First-principles data

Formula  Space group  System  Method  Remark  Result  experiment
Cu2AlGaO4  P-3m1  -  PBE  -  C33 485.6 GPa; C44 33.81 GPa; Voigt-Reuss-Hill Poisson ratio ν_VRH 0.313; isotropic aggregate VP 6.728 km/s; aggregate shear-wave velocity VS 3.509 km/s; elastic-constant Debye temperature TD 528.1 K  -
TaNbN2  P-6  -  PBEsol  -  C33 683.6 GPa; C44 195.9 GPa; Voigt-Reuss-Hill Poisson ratio ν_VRH 0.252; isotropic aggregate VP 7.129 km/s; aggregate shear-wave velocity VS 4.103 km/s; elastic-constant Debye temperature TD 605.6 K  -
indium monosulfide (InS)  P6_3/mmc  on the lattice of InSe  rev-vdW-DF2  -  C33 4.22 GPa; C44 5.17 GPa; Voigt-Reuss-Hill Poisson ratio ν_VRH 0.113  -
ordered GaP0.5As0.5  R3m  -  PBE  -  C33 145.7 GPa; C44 40.57 GPa; Voigt-Reuss-Hill Poisson ratio ν_VRH 0.227; Vickers hardness HV from an empirical formula 6.895 GPa; isotropic aggregate VP 5.312 km/s; aggregate shear-wave velocity VS 3.158 km/s  -
vanadium diiodide (VI2)  P-3m1  -  PBE+D3(BJ)  -  C33 25.27 GPa; C44 8.07 GPa; maximum spin magnetic moment on a single atom 2.627 μ_B; Voigt-Reuss-Hill Poisson ratio ν_VRH 0.255  -
tantalum arsenide (TaAs)  P-62m  -  PBE  -  C33 237.9 GPa; C44 63.65 GPa; Voigt-Reuss-Hill Poisson ratio ν_VRH 0.363; isotropic aggregate VP 4.278 km/s; aggregate shear-wave velocity VS 1.983 km/s; elastic-constant Debye temperature TD 243.8 K  -
1T-platinum disulfide  -  on the lattice of PtSe2  PBE+D3(BJ)  -  C33 8.04 GPa; C44 22.23 GPa; Voigt-Reuss-Hill Poisson ratio ν_VRH 0.072  -
rutile hafnium oxide  -  -  LDA  doubtful  C33 516.0 GPa  -
Cu2InGaO4  P-3m1  -  r²SCAN  -  C33 427.5 GPa; C44 24.37 GPa; Voigt-Reuss-Hill Poisson ratio ν_VRH 0.361; isotropic aggregate VP 5.812 km/s; aggregate shear-wave velocity VS 2.711 km/s; elastic-constant Debye temperature TD 394.1 K  -
NbW3S8  P-6m2  -  GFN1-xTB (tight binding)  -  C33 86.14 GPa; C44 6.49 GPa; Voigt-Reuss-Hill Poisson ratio ν_VRH 0.301  -
NaLaTi2O6  P4/mmm  -  PBEsol  -  C33 342.2 GPa; C44 85.32 GPa; Voigt-Reuss-Hill Poisson ratio ν_VRH 0.280; isotropic aggregate VP 7.997 km/s; aggregate shear-wave velocity VS 4.421 km/s; elastic-constant Debye temperature TD 649.0 K  -
In  I4/mmm  -  PBEsol  -  C33 50.01 GPa; C44 13.23 GPa  C33 45.2 GPa (body-centered tetragonal, single crystal, 298 K, adiabatic), C44 6.55 GPa (single crystal, 293 K)
KLiS  P6_3/mmc  -  PBEsol  -  C33 38.70 GPa; C44 19.97 GPa; Voigt-Reuss-Hill Poisson ratio ν_VRH 0.212; isotropic aggregate VP 5.431 km/s; aggregate shear-wave velocity VS 3.284 km/s; elastic-constant Debye temperature TD 384.3 K  -
rutile SnO2  P42/mnm  -  LDA  -  C33 438.6 GPa; C44 93.98 GPa; Voigt-Reuss-Hill Poisson ratio ν_VRH 0.311; isotropic aggregate VP 6.943 km/s; aggregate shear-wave velocity VS 3.636 km/s; elastic-constant Debye temperature TD 528.9 K  C33 449.6 GPa (cassiterite (rutile structure), 298 K), C44 103.1 GPa (single crystal, 300 K), Poisson's ratio 0.291 (polycrystal, 293 K), longitudinal speed of sound 6.95 km/s (cassiterite), transverse speed of sound 3.809 km/s (single crystal, Voigt-Reuss-Hill average of ultrasonic elastic constants), Debye temperature 570 K
ScInAlN3  P3m1  -  LDA  -  C33 459.1 GPa; C44 119.2 GPa; Voigt-Reuss-Hill Poisson ratio ν_VRH 0.252; isotropic aggregate VP 8.197 km/s; aggregate shear-wave velocity VS 4.721 km/s; elastic-constant Debye temperature TD 713.4 K  -
In2PSb  R-3m  -  PBEsol  -  C33 99.52 GPa; C44 35.67 GPa; Voigt-Reuss-Hill Poisson ratio ν_VRH 0.340; isotropic aggregate VP 3.829 km/s; aggregate shear-wave velocity VS 1.888 km/s; elastic-constant Debye temperature TD 219.4 K  -